Calculated properties

ordered GaP0.5Sb0.5 in R3m, no. 160, neutral Sb self-interstitial (Sb_i), calculated in a cell of 28 atoms / PBE / density of states within about 0.4 eV of the Fermi level: 0.129 states/eV per atom
CoSi2, (111)-cut slab, ~9 Å thick, outermost Si replaced by Fe / PBEsol / magnetic moment: 0.69 μB/atom
InScO3 in R3c, (11-20) surface, 10.8 Å film / r2SCAN / ionization potential: 6.85 eV
beta-Ge3N4 in P63/m, no. 176 / PBEsol (remark: doubtful: it includes the strain energy of another functional's geometry) / formation energy: -0.13 eV/atom [measured: Ge3N4 (phase not stated): formation enthalpy -15.7 kcal/mol (298 K)]
B19 TiPt(100) surface in Pmma, no. 51, 13.7 Å thin film / r2SCAN (remark: doubtful: it includes the strain energy of another functional's geometry) / surface energy: 1.94 J/m2
InGa2SbAs2(11-20) surface in P3m1, no. 156, 6.4 Å thin film / PBE+D3 / ionization potential: 4.89 eV
CdGeAs2, (110) film, about 8 Å thick (on the ordered crystal's own axes), with N for the outermost As / r2SCAN / electron affinity: 4.32 eV
HfSiO4 in P63mc / PBEsol / volume: 23.0 Å³/atom [measured: HfSiO4 (I41/amd): volume 10.73 Å³/atom (diffraction)]
Li2CuGe(110) surface in F-43m, no. 216, 6.4 Å thin film / PBE / surface energy: 0.90 J/m2
BAlN2(100) surface in Pmn21, no. 31, 4.2 Å thin film / PBEsol / mean distance to the nearest neighbour: 1.582 Å / distance between the film's outermost nuclei: 3.074 Å / shortest distance between two atoms: 1.438 Å
Sc2CS in R3m, no. 160, neutral vacant C site (Va_C), 28-site supercell, all Δμ = 0 relative to the elemental phases / PBEsol / formation energy: 0.58 eV
Ag2CuAl2, (001)-cut slab, thickness ≈ 9 Å, indexed as {110} in the underlying tetragonal cell, Pt substituted for the outermost Ag / PBE / density of states within about 0.2 eV of the Fermi level: 0.412 states/eV per atom
FeRh, (110)-cut slab, roughly 8 angstroms thick / PBE / magnetic moment: 2.07 μB/atom
ordered Zr0.5Ti0.5N(110) surface in P4/mmm, no. 123, 6.7 Å thin film / PET-OMat-S (machine-learned potential) / surface energy: 1.05 J/m2
ordered Sn0.875Si0.125 in I-42m, no. 121 / PET-OMAD-S (machine-learned potential) (remark: doubtful: the cell and its end members may not have kept one structure) / energy of mixing from Sn and Si in the I41/amd structure: 55.17 meV/atom
YRe2SiB in Cmcm / RPBE / density of states within about 0.4 eV of the Fermi level: 0.536 states/eV per atom
BC8, 2D sheet, pair in the close arrangement / PBE / calculated gap between filled and empty levels: 0.000 eV / calculated widest gap near the Fermi level: 0.500 eV
LiAg7 in Fm-3m / r2SCAN / density of states within about 0.4 eV of the Fermi level: 0.284 states/eV per atom
ordered Ta0.75Nb0.25As1.5P0.5 in Cm, no. 8 / PBE / volume: 17.8 Å³/atom
Ta2WSi6 in C222, no. 21 / MACE-MPA-0 (machine-learned potential) / volume: 14.1 Å³/atom
ordered Ga0.5Al0.5N in P3m1, no. 156, Pb at the Ga position (Pb_Ga) (site 1 of 2), with 12.5% lead / PBE+D3 / calculated widest gap near the Fermi level: 1.577 eV / calculated gap between filled and empty levels: 0.000 eV
Co2ZrSi2 in I4/mmm, neutral Co vacancy, 25-atom cell, from the pure elements / r2SCAN / formation energy: 1.45 eV
ordered W0.5Mo0.5S0.5Te1.5 in Pmn21, no. 31 / HSE06 / calculated band gap: 1.06 eV
ordered Al0.5In0.25Ga0.25Se, neutral vacant Al site (Va_Al) (next to 1 In and 3 Se) in a sheet, calculated in a cell of 32 atoms / PBE / ionization potential: 5.71 eV